First-principles data

Crystal & Space group & System & Functional & Remark & Computed band gap [eV] & lab value \\
\hline
BaLaPd2P2 & P-3m1 & (11-20) surface, 6.3 Å film & r²SCAN & - & 0.0 & - \\
triclinic Ba4C2N4Br2ICl & P1, No. 1 & - & DD-r²SCANH & - & 6.1 & - \\
MoB & I41/amd & (100) surface, 4.7 Å film & r²SCAN & - & 0.0 & bulk MoB (α, I41/amd): band gap = 0 eV (metallic, no gap) \\
rhombohedral FrOsF6 & R-3, No. 148 & (11-20) facet, thickness t = 8.1 Å & HSE06 & - & 3.7 & - \\
tetragonal SmMoO4 & I4_1/amd, No. 141 & - & HSE12s & doubtful & 1.2 & - \\
La3Mo2WN6 & C2/m & - & r²SCAN & - & 0.0 & - \\
orthorhombic CaLa2Ni2 & Cmmm, No. 65 & - & HISS & - & 0.0 & - \\
tetragonal Ti4CoZn3 & P4/mmm, No. 123 & (110) facet, thickness t = 6.4 Å & HSEsol & - & 0.0 & - \\
tetragonal ZrTi2Fe3 & P4/mmm, No. 123 & - & HSE06 & - & 0.0 & - \\
Be4Si4SbNAs6 & P1 & - & GW (G0W0@r²SCAN) & - & 0.7 & - \\
trigonal CdBiSb & P3m1, No. 156 & - & HSE06 & - & 0.0 & - \\
CrAlSe3 & Cmc21 & - & HSE06 & - & 1.2 & - \\
tetragonal AuZn4Ga & P4/mmm, No. 123 & - & HSE06 & - & 0.0 & - \\
La2PtSi2 & C2/m & (010) surface, 8.6 Å film & HSE06 & - & 0.0 & - \\
rhombohedral InBiO2 & R-3m, No. 166 & (11-20) facet, thickness t = 8.4 Å & HSE06 & - & 0.0 & - \\
PtSn4-type IrSn4 & - & (010) facet, thickness t = 23.0 Å & HSE06 & - & 0.0 & bulk IrSn4 (I41/acd): band gap = 0 eV (a metal, no gap) \\
orthorhombic In3Al2N2P3 & Imm2, No. 44 & - & TASK & - & 1.2 & - \\
monoclinic SnZrBr6 & C2/m, No. 12 & two-dimensional crystal, 2-layer & HISS+SOC & - & 3.0 & - \\
monoclinic Sb2OSSe & C2/m, No. 12 & - & LDA & - & 0.8 & - \\
monoclinic La2AlSi & P2_1/m, No. 11 & (100) facet, thickness t = 5.8 Å & HSE06 & - & 0.0 & - \\
monoclinic NbPtS2Se2 & Pm, No. 6 & two-dimensional crystal, 5-layer & HSE06+D3(BJ) & - & 0.0 & - \\
monoclinic Rb2TlTb3S6 & C2/m, No. 12 & - & HISS & - & 3.3 & - \\
Ti5Al & Cmmm & - & vdW-DF2 & - & 0.0 & - \\
hexagonal La6AlSb2 & P-62m, No. 189 & (10-10) facet, thickness t = 22.0 Å & rMS-RPBEl & - & 0.0 & - \\
Mg4PtPdGe2 & - & (11-20) film, about 9 Å thick & PBEsol & - & 0.0 & - \\
MgLaCu2 & - & slab cut parallel to the (10-10) plane, ~8 Å thick, outermost Cu replaced by Ag & HSE03 & - & 0.0 & - \\
orthorhombic MgVO3 & Cmcm, No. 63 & (010) facet, thickness t = 10.1 Å & HSE12s & - & 4.7 & - \\
monoclinic LaSeO3F & P2_1/m, No. 11 & (010) facet, thickness t = 3.7 Å & r²SCAN & - & 4.1 & - \\
orthorhombic CrSeI & Pmmn, No. 59 & two-dimensional crystal, 2-layer & HSEsol & - & 0.9 & - \\
tetragonal HfTe & P4/nmm, No. 129 & two-dimensional crystal, 1-layer-thick film & MS0 & - & 0.0 & - \\
tetragonal Zr4NiZn3 & P4/mmm, No. 123 & (110) facet, thickness t = 11.5 Å & HSE06 & - & 0.0 & - \\
monoclinic diniobium trioxide & C2/c, No. 15 & - & HSE06 & - & 0.0 & - \\